As measured, Sm2O3 (C2/m) has a formation enthalpy of -1823 kJ/mol (monoclinic, 298 K). We ran PET-OMat (a learned potential that was trained on PBE), at its own relaxed structure and not DFT's on B-type Sm2O3 and found that its energy of formation is -3.42 eV per atom. As measured, InCl (P213) has a = 12.37 Å (cubic). We ran DFT-r2SCAN on α-InCl in P213 and found that its lattice constant a is 12.358 Å. As measured, CsVO3 (Pbcm) has a volume of 19.11 Å³/atom (diffraction). We ran r2SCANh on CsVO3 in Pbcm and found that its volume is 19.3 Å³ per atom. We ran revPBE+D3 on YVO4 in I41/amd (remark: the highest of several in any direction) and found that its LO phonon at Γ is 940 cm⁻¹. As measured, Mg2Pb (Fm-3m) has a = 6.84 Å (fluorite type). We ran RPBE on antifluorite Mg2Pb and found that its lattice constant a is 6.999 Å. As measured, Ba2YCu4O8 (Cmmm) has a bulk modulus of 120 GPa (adiabatic). We ran rev-vdW-DF2, Reuss's bound, as under hydrostatic pressure on Ba2YCu4O8 in Cmmm and found that its bulk modulus is 111 GPa. Experimentally, TlBr (Pm-3m) has a formation enthalpy of -173.2 kJ/mol (298.15 K). When CsCl-type TlBr in Pm-3m is calculated with B3LYP, the energy of formation is -0.99 eV per atom. Experiment gives La2S3 (Pnma) a volume of 25.78 Å³/atom (diffraction). When alpha-La2S3 is calculated with PBE+D3, the volume is 24.3 Å³ per atom.